- ordered In0.25Ga0.75Se0.75S0.25 (P3m1, #156): HSE06@PBE calculated bandgap energy 1.51 eV
- lead titanate (R3m, #160): WC calculated bandgap energy 2.12 eV
- geikielite (magnesium titanate) (R-3, #148): GW (G0W0 from PBE) calculated bandgap energy 5.61 eV [experiment: band gap = 3.7 eV (geikielite)]
- vacancy-ordered double perovskite Rb2SnBr6 (Fm-3m), -0.5% biaxial strain in the (110) plane: HSE06@PBE calculated bandgap energy 2.29 eV
- Nb2O9Pb3Sn (P4/mmm, #123), in the Pb3SnTi2O9 lattice: vdW-DF2 calculated bandgap energy 0.00 eV
- Gd2O3 (Ia-3): PBE0 calculated bandgap energy 5.67 eV [experiment: band gap = 5.3 eV (bixbyite)]
- Se8TiVW2 (Cmm2, #35): DFT (PBEsol) calculated bandgap energy 0.00 eV
- Sb2Te3 (R-3m): r2SCAN+D3(BJ) calculated bandgap energy 0.29 eV [experiment: band gap = 0.28 eV]